Calculated properties

Compound & Symmetry & Method & Remark & Formation energy per atom [eV atom⁻¹] & observed \\
\hline
TaIr3 & R-3m & DFT-PBEsol & - & -0.68 & - \\
Mo$_4$Co$_2$Ta$_3$ & P$\bar{3}$m1 & MACE-MPA-0 (machine-learned potential) & - & 0.15 & - \\
Al$_5$Ni$_3$PtIr & P4mm & MACE-MPA-0 (machine-learned potential) & - & -0.77 & - \\
Ru$_2$AlLaO$_6$ & R3 & DFT-PBEsol & - & -1.95 & - \\
ordered Mg$_{0.25}$Zn$_{0.75}$Pt & I4/mmm & SCAN & doubtful: it includes the strain energy of another functional's geometry & -0.74 & - \\
ordered ZrS$_{0.5}$Se$_{1.25}$Te$_{0.25}$ & P3m1 & HSE06+D3(BJ) & doubtful: it includes the strain energy of another functional's geometry & -1.54 & - \\
Ru$_6$Nb$_2$Ta$_3$Hf & P4mm & optB88-vdW & doubtful: it includes the strain energy of another functional's geometry & -0.34 & - \\
SnGe3C6 & I-4m2 & DFT-PBEsol & - & 0.88 & - \\
Hf2Te3SCl4 & Cm & r2SCAN+D3(BJ) & - & -1.40 & - \\
CuPd6Sb2 & P-62m & SG4 & - & -0.34 & - \\
Hf2Pd3Si4 & P-3m1 & PET-OMat-S (machine-learned potential) & - & -0.28 & - \\
MoVPtS$_6$ & Cm & OFR2 & doubtful: it includes the strain energy of another functional's geometry & -0.73 & - \\
HgAu$_2$GeS$_4$ & Pmn2$_1$ & DFT-PBEsol & - & -0.13 & - \\
ZnPdZr$_2$ & Fm$\bar{3}$m & PET-MAD-S 1.6 (machine-learned potential) & - & -0.41 & - \\
AlCuNiTi & P$\bar{3}$m1 & RPA@r2SCAN & - & -0.40 & - \\
SnSbAs$_2$ & R3m & r2SCAN+rVV10 & - & 0.06 & - \\
Pb$_2$GeSe$_4$ & P2$_1$/m & hybrid DFT (HSE06) & - & -0.46 & - \\
PtFe & Amm2 & optPBE-vdW & doubtful: it includes the strain energy of another functional's geometry & -0.12 & PtFe (P4/mmm): formation enthalpy = -46 kJ/mol (high-temperature direct synthesis calorimetry) \\
MgCaRb$_2$Sb$_2$ & I4mm & hybrid DFT (HSE06) & - & -0.78 & - \\
Zn$_5$PbTe$_6$ & P3m1 & DFT (LDA) & doubtful: it includes the strain energy of another functional's geometry & -0.17 & - \\
ScS$_2$ & P2$_1$/c & PET-OMat-S (machine-learned potential) & - & -1.45 & - \\
Ni$_5$Au$_2$Rh$_4$ & P$\bar{1}$ & MACE-MPA-0 (machine-learned potential) & - & 0.11 & - \\
GaFe$_2$Si & P4/mmm & WC & doubtful: it includes the strain energy of another functional's geometry & -0.36 & - \\
RuMnV$_6$ & P4/mmm & DFT-PBEsol & - & -0.24 & - \\
Cu$_3$CoSc$_4$ & P4/mmm & hybrid DFT (HSE06) & - & -0.34 & - \\
Ti6Nb3FeRu2 & Cmmm & hybrid DFT (HSE06) & doubtful: it includes the strain energy of another functional's geometry & -0.27 & - \\
Pt$_6$Ti$_2$B & Fm$\bar{3}$m & SevenNet-l3i5 (machine-learned potential) & - & -0.65 & - \\
FeAuPdMn & I-4m2 & PET-OMat-S (machine-learned potential) & - & -0.02 & - \\
MoSTe & P6$_3$mc & DFT (LDA) & - & -0.62 & - \\
NbSiSe & P4/nmm & DFT (LDA) & doubtful: it includes the strain energy of another functional's geometry & -0.72 & - \\
SnCo$_4$Fe & C2/m & TM & doubtful: it includes the strain energy of another functional's geometry & 0.02 & - \\
NbTiHfCo$_6$Si$_6$ & Fmm2 & TM & doubtful: it includes the strain energy of another functional's geometry & -0.74 & - \\